Computed values

* SnAlTa₄ in No. 97: MACE-MPA-0 (machine-learned potential) shear modulus (Hill average) 68.48 GPa, Young's modulus (Hill average) 187.0 GPa, elastic constant C11 311.7 GPa, elastic constant C12 211.3 GPa, elastic constant C13 177.0 GPa, elastic constant C33 334.9 GPa
* MoPt3 in Pm-3m: MN15-L net magnetic moment 0.5 μB per atom
* L12 Ir₃Hf: PET-OMat-S (machine-learned potential) longitudinal speed of sound in a polycrystal 4.883 km/s, transverse speed of sound in a polycrystal 2.790 km/s, elastic Debye temperature 369.5 K
* SnPtLi in No. 216: HSE06 density of states within about 0.2 eV of the Fermi level 0.387 states/eV per atom, mean Fermi velocity 10.28 10⁵ m/s, shear modulus (Hill average) 13.07 GPa, Young's modulus (Hill average) 37.36 GPa, elastic constant C11 105.6 GPa, elastic constant C12 78.13 GPa
* GaIr₂Fe₄Ge in No. 115: optB86b-vdW density of states within about 0.2 eV of the Fermi level 0.537 states/eV per atom, spin polarisation near the Fermi level -27.82 %, largest spin moment on one atom 2.775 μB
* ZnPt₄Hf₂Mg in No. 166: r²SCAN+SOC volume 17 Å³ per atom
* AlAuSc in No. 190, (101̄0) biaxial strain, ε∥ = +1.6%, ε⊥ = 0: AM05 computed band gap 0.0 eV
* WLiNa₂O₃F₃ in No. 146: HSE06 computed smallest direct gap 6.333 eV
* In₂PdRh in No. 225: r2SCAN density 10.76 g/cm³, mean distance to the nearest neighbour 2.802 Å, lattice constant a 6.471 Å, shortest distance from Rh to another atom 2.802 Å
* CoRu₇W₂ in No. 156: BEEF-vdW density of states within about 0.2 eV of the Fermi level 0.913 states/eV per atom, spin polarisation near the Fermi level -2.88 %, largest spin moment on one atom 0.606 μB
* infinite-layer CuSrO₂ in No. 123, -0.75% [001] uniaxial strain: optB88-vdW density of states within about 0.2 eV of the Fermi level 0.175 states/eV per atom, mean Fermi velocity 6.882 10⁵ m/s
* δ-gallium(II) selenide in No. 186, applied [11̄00]–[112̄0] shear of +1.5%: rev-vdW-DF2 mean electron effective mass 0.10 electron masses [measured: unstrained GaSe (phase not stated): electron mass = 1.6 m_e (along c)]
* SnAgAs in No. 5: OFR2 volume 24 Å³ per atom
* lead(II) telluride in No. 194, initial structure: NiAs type: GFN1-xTB (tight binding) bulk modulus 94 GPa [measured: PbTe (NaCl type, Fm-3m): bulk modulus = 41.1 GPa (single crystal, 298 K, ultrasonic)]
* Al₂Cu₂Ca₂Ba in No. 166: r2SCAN formation energy -0.1 eV per atom
* Al₃Fe₄Mn in No. 123, +2% [001] uniaxial strain: LDA (remark: doubtful) computed band gap 0.0 eV
* Sn₂Tl₄FeSc₂ in No. 139: PBEsol volume 23 Å³ per atom
* Cu₈AgNiPt₂ in No. 10: MACE-MPA-0 (machine-learned potential) lowest optical phonon at the zone centre (negative if imaginary) 62.24 cm⁻¹
* Cu₄RuNb in No. 216: PET-OMat-S (machine-learned potential) volume 13 Å³ per atom
* Al₂InAsSb₂ in No. 8: LAK computed band gap 1.2 eV
* carbon dioxide in No. 60, under an applied pressure of 0.5 GPa: LDA computed smallest direct gap 6.390 eV
* Zn₃HgSeTe₃ in No. 38: Stillinger-Weber (force field) bulk modulus 63 GPa
* C₃H₃BrN₂O₃ in No. 11: r²SCAN+rVV10 computed band gap 3.3 eV
* rock-salt lead(II) selenide, under an applied pressure of 2 GPa: r2SCAN lattice constant a 6.106 Å, density 8.351 g/cm³, mean distance to the nearest neighbour 3.053 Å, mean distance from the Pb site to its 6 nearest neighbours 3.053 Å [measured: PbSe (Fm-3m) at ambient pressure: density = 8.1 g/cm³ (300 K); PbSe (cubic, Fm-3m) at ambient pressure: a = 6.117 Å]
* SnBi₂SrO₆ in No. 146, -0.8% (101̄0) biaxial strain: r2SCAN (remark: doubtful) hole mass (harmonic mean over directions) 4.328 m_e
* Ga₂Ni₄La₃ in No. 12, -1.6% (100) biaxial strain: MACE-MPA-0 (machine-learned potential) volume 20 Å³ per atom [measured: unstrained Ga2Ni4La3 (C2/m): volume = 19.89 Å³/atom (diffraction)]
* Pt₃CaB in No. 99: WC computed band gap 0.0 eV
* Bi₃ScSe₂Te₄ in No. 44: PBEsol formation energy -0.3 eV per atom
* dihafnium sulfide in No. 194, -2.4% [11̄00] uniaxial strain: r2SCAN volume 19 Å³ per atom
* AlZnSbS in No. 160: r2SCAN volume 25 Å³ per atom
* H₆SeSBr₂ in No. 160: LDA mean electron effective mass 0.32 electron masses
* Sn₂ZrSe₆ in No. 163, at the lattice parameters of ZrSn₂S₆: LDA density of states within about 0.4 eV of the Fermi level 0.328 states/eV per atom